DFT results

anhydrite (CaSO4) was studied in r²SCAN, where its volume equals 12.6 Å³/atom. As measured, it has a volume of 12.73 Å³/atom (diffraction).
Within HSE06@PBE, ordered Ba0.5Sr0.5Sb2O6 (P2/m) is found to have a calculated band gap of 4.66 eV.
In3PSb2 (I-4m2) (+1% biaxial strain in the (001) plane) was studied in B3LYP, where its calculated band gap equals 0.28 eV.
zinc-blende InSb (-1.5% biaxial strain in the (001) plane) was studied in GGA-PBEsol, where its volume equals 33.8 Å³/atom. When unstrained InSb (F-43m) is measured, the volume is 33.85 Å³/atom (diffraction).
Within GFN1-xTB (tight binding), SnSi5C6 (R3) is found to have a mean electron effective mass of 0.62 m_e.
Within GFN1-xTB (tight binding), IrNi3Si4 (Pm) (remark: doubtful: it relaxed to a cell whose proportions differ from the given one's by over 8%) is found to have a volume of 14.2 Å³/atom.
ordered Ta0.2Nb0.8N (Cm) (-1% uniaxial strain along [001]) was studied in r²SCAN, where its density of states within about 0.2 eV of the Fermi level equals 0.070 states/eV per atom, its energy relative to the unstrained cell equals 2.280 meV/atom and its uniaxial stress, positive in tension equals -6.502 GPa.
Within PET-OMAD-S (machine-learned potential), ordered Hf0.5Zr0.5NbW (Pmma) is found to have a volume of 18.7 Å³/atom.
Within GGA-PBE, YMn2O4 (C2/c) (-1% biaxial strain in the (001) plane) (remark: not the ground state) is found to have a largest spin moment on one atom of 4.382 μB, an energy relative to the unstrained cell of 1.939 meV/atom and a mean in-plane stress, positive in tension of -2.215 GPa.
Within r²SCAN, MoSbI (P-6m2) is found to have a density of states within about 0.2 eV of the Fermi level of 1.048 states/eV per atom.
ThZr2O6 (C2/m) (on the lattice of ThTi2O6) was studied in r²SCAN, where its static dielectric constant equals 14.6.
Within PBE+D3(BJ), NbWS4 (P-6m2) is found to have a density of 6.225 g/cm³, a mean distance to the nearest neighbour of 2.435 Å, a lattice constant a of 3.225 Å, a lattice constant c of 12.00 Å and a mean distance from the Nb site to its 6 nearest neighbours of 2.448 Å.